{"compound": "NiAs-type MoN", "method": "GGA-PBE", "D(E) averaged from about 0.2 eV below to about 0.2 eV above EF [states/eV per atom]": 0.465}
{"compound": "Ba2SrTi3O9", "space_group": "P4/mmm", "system": "+1% uniaxial strain along [001], other dimensions held", "method": "r²SCAN", "elastic strain energy [meV per atom]": 1.230, "uniaxial stress σ (positive in tension) [GPa]": 3.091}
{"compound": "Ge4SSeTe2", "space_group": "Pm", "system": "+3.38% shear strain between [100] and [010]", "method": "GLLB-SC", "reciprocal of the direction-averaged inverse hole effective mass [m_e]": 0.206}
{"compound": "ordered Sn0.5Si0.5C", "space_group": "P63mc, #186", "method": "GGA-PBEsol", "conduction-band effective mass [m_e]": 0.35}
{"compound": "Ru2HgSi", "space_group": "P4/mmm, #123", "system": "-2.4% uniaxial strain along [110]", "method": "LAK", "D(E) averaged from about 0.2 eV below to about 0.2 eV above EF [states/eV per atom]": 0.957, "average Fermi velocity [10⁵ m/s]": 3.438}
{"compound": "TaMo2ReS8", "space_group": "Pmm2", "system": "+2% biaxial strain in the (010) plane, other dimensions held", "method": "HSE06@PBE", "calculated smallest direct gap [eV]": 1.892}
{"compound": "Y3AlO6", "space_group": "R3", "system": "-2.4% uniaxial strain along [11-20]", "method": "HSE06@PBE", "calculated band gap Eg [eV]": 6.48}
{"compound": "HfSnO4", "space_group": "P-4m2, #115", "method": "GGA-PBEsol", "calculated band gap Eg [eV]": 1.70}
{"compound": "Y2Ti2O3S3", "space_group": "P-4m2, #115", "method": "GGA-PBEsol", "cell length a [angstrom]": 3.669, "lattice constant c [angstrom]": 12.30, "volumetric mass density [g cm⁻³]": 4.189, "mean nearest-neighbor separation [angstrom]": 2.204, "minimum first-shell distance around Ti [angstrom]": 1.898, "distance from titanium to the furthest atom in its first coordination sphere [angstrom]": 2.345}
{"compound": "BiNiO3", "space_group": "R3c, #161", "method": "MACE-MPA-0 (machine-learned potential)", "remark": "doubtful: it relaxed to a cell whose proportions differ from the given one's by over 8%", "volume [Å³ per atom]": 12.7}
{"compound": "GePbC2", "space_group": "P-6m2, #187", "method": "rev-vdW-DF2", "ΔEf [eV per atom]": 1.64}
{"compound": "CsRbPdIBr5", "space_group": "Imm2, #44", "method": "SevenNet-0 (machine-learned potential)", "lowest optical phonon frequency at Γ (imaginary shown as negative) [cm⁻¹]": 16.97}
{"compound": "PtFe3SiS2", "space_group": "R-3m", "method": "GGA-PBEsol", "ΔEf [eV per atom]": -0.13}
{"compound": "tetragonal PbTiO3", "space_group": "P4mm, #99", "method": "PET-MAD-S 1.6 (machine-learned potential)", "remark": "doubtful: it relaxed to a cell whose proportions differ from the given one's by over 8%", "lowest optical phonon frequency at Γ (imaginary shown as negative) [cm⁻¹]": 94.47}
{"compound": "RbBr", "space_group": "F-43m, #216", "method": "GGA-PBEsol", "ΔEf [eV per atom]": -1.75, "experimental value": "RbBr (cubic, Fm-3m): formation enthalpy = -394.6 kJ/mol (298 K)"}
{"compound": "wurtzite InSb", "space_group": "P63mc, #186", "system": "+1% biaxial strain in the (11-20) plane", "method": "PET-OMat-S (machine-learned potential)", "remark": "without LO-TO splitting", "highest Γ-point phonon frequency [cm⁻¹]": 161, "experimental value": "unstrained InSb (zincblende, F-43m): highest zone-centre phonon = 179.6 cm⁻¹ (300 K, polarized micro-Raman)"}
{"compound": "GeBi4Te7", "space_group": "P-3m1", "system": "at 4 GPa", "method": "rVV10", "cell length a [angstrom]": 4.343, "lattice constant c [angstrom]": 23.43, "volumetric mass density [g cm⁻³]": 7.819, "mean nearest-neighbor separation [angstrom]": 3.063, "minimum first-shell distance around Te [angstrom]": 2.993, "distance from tellurium to the furthest atom in its first coordination sphere [angstrom]": 3.245, "experimental value": "GeBi4Te7 (P-3m1) at ambient pressure: a = 4.353, c = 23.939 Å (300 K, powder XRD); GeBi4Te7 (trigonal, P-3m1) at ambient pressure: density = 7.638 g/cm³ (from X-ray cell)"}
{"compound": "Sn4Ge3Pb3", "space_group": "Imm2", "method": "GGA-PBE", "D(E) averaged from about 0.2 eV below to about 0.2 eV above EF [states/eV per atom]": 0.206}
{"compound": "InGaZnO4", "space_group": "R3m, #160", "system": "+2.4% biaxial strain in the (0001) plane", "method": "SevenNet-l3i5 (machine-learned potential)", "remark": "without LO-TO splitting", "highest Γ-point phonon frequency [cm⁻¹]": 599}
{"compound": "LaGe2TaO8", "space_group": "I-4m2", "method": "B3LYP", "calculated smallest direct gap [eV]": 4.999}
{"compound": "InMnO3", "space_group": "P63/mmc, #194", "method": "GGA-PBE", "D(E) averaged from about 0.2 eV below to about 0.2 eV above EF [states/eV per atom]": 0.173, "spin polarization near EF [%]": 36.21}
{"compound": "ordered Cs0.5Rb0.5I", "space_group": "P4/mmm, #123", "method": "GGA-PBE", "conduction-band effective mass [m_e]": 0.32}
{"compound": "wurtzite GaAs", "space_group": "P63mc, #186", "method": "GFN1-xTB (tight binding)", "isotropic shear modulus μ (Hill approximation) [GPa]": 29.79, "VRH-averaged elastic modulus E [GPa]": 75.82, "energy relative to zinc blende [meV per atom]": 4.24, "Hill-averaged Poisson ratio": 0.273, "empirical-model Hv [GPa]": 4.498, "vL (polycrystal) [km s⁻¹]": 4.372, "experimental value": "GaAs (F-43m): Young's modulus = 117 GPa, Poisson's ratio = 0.24, longitudinal speed of sound = 5.12 km/s; GaAs (phase not stated): shear modulus = 46.6 GPa (isotropic average), Knoop hardness = 750 kgf/mm² (single crystal, 25 g indentation load)"}
{"compound": "AgAsO2", "space_group": "P4mm", "method": "DFT-LDA", "remark": "doubtful", "D(E) averaged from about 0.2 eV below to about 0.2 eV above EF [states/eV per atom]": 0.132}
{"compound": "LiNiGa2", "space_group": "Fm-3m, #225", "method": "r²SCAN", "volume [Å³ per atom]": 12.5}
{"compound": "ZrMoN2", "space_group": "P-6m2", "system": "-1% uniaxial strain along [1-100]", "method": "PET-OMAD-S (machine-learned potential)", "volume [Å³ per atom]": 10.6}
{"compound": "AuCu", "space_group": "P-6m2", "method": "PET-OMAD-S (machine-learned potential)", "volume [Å³ per atom]": 14.5, "experimental value": "AuCu (P4/mmm): volume = 14.39 Å³/atom (diffraction)"}
{"compound": "ZrGeO4", "space_group": "P21212, #18", "method": "GGA-PBE", "ΔEf [eV per atom]": -2.43}
{"compound": "W2Re2SeTe7", "space_group": "P3m1, #156", "method": "GGA-PBEsol", "D(E) averaged from about 0.4 eV below to about 0.4 eV above EF [states/eV per atom]": 0.484, "spin polarization near EF [%]": 19.50, "maximum local spin moment [μ_B]": 0.501}
{"compound": "ordered Ge1.5Si1.5N4", "space_group": "P31c, #159", "method": "PBE0@PBE", "calculated band gap Eg [eV]": 5.86}
{"compound": "Ni4SiV3", "space_group": "Pm", "method": "GGA-PBEsol", "volume [Å³ per atom]": 11.4}
{"compound": "Sr2HfTiO6", "space_group": "Pmm2, #25", "method": "MACE-MPA-0 (machine-learned potential)", "lowest optical phonon frequency at Γ (imaginary shown as negative) [cm⁻¹]": -160.1}